First-principles data

| formula | symmetry | case | functional | result | lab value |
|---|---|---|---|---|---|
| RhCoBaAs$_2$ | I$\bar{4}$m2, tetragonal | - | r2SCAN meta-GGA | calculated bandgap 0.00 eV | - |
| FeMnNi$_2$ | Pmmm, orthorhombic | SL with (m, n) = (3, 3) | r2SCAN-L | magnetic moment per atom 1.74 Bohr magnetons per atom | - |
| ZnTiHfN | P2/m, monoclinic | SL with (m, n) = (1, 1) | PET-OMAD-S (machine-learned potential) | volume per atom 13.9 A^3/atom | - |
| SrNiSnGe2 | I4mm | - | r2SCAN meta-GGA | average DOS within approximately ±0.4 eV of the Fermi level 0.353 states/eV per atom | - |
| RhZr$_3$Hf$_2$ | R$\bar{3}$m, rhombohedral | - | r2SCAN meta-GGA | volume per atom 21.3 A^3/atom | - |
| ErIrGe3 | I4mm | - | PBEsol+SOC | magnetic moment per atom 0.46 Bohr magnetons per atom | - |
| AgC2N3 | Cmcm | - | SevenNet-0+D3(BJ) (machine-learned potential) | volume per atom 14.2 A^3/atom | AgC2N3 (Pnma): volume = 14.53 Å³/atom (diffraction) |
| IrTi$_4$ | I4/m, tetragonal | - | r2SCAN meta-GGA | theoretical density 7.948 g/cm^3; average nearest-neighbor distance ⟨d$_{NN}$⟩ 2.667 Å; a-axis lattice constant 7.203 Å; c-axis lattice parameter 3.090 Å; Ir–neighbour distance averaged over the 8 closest atoms 2.667 Å | - |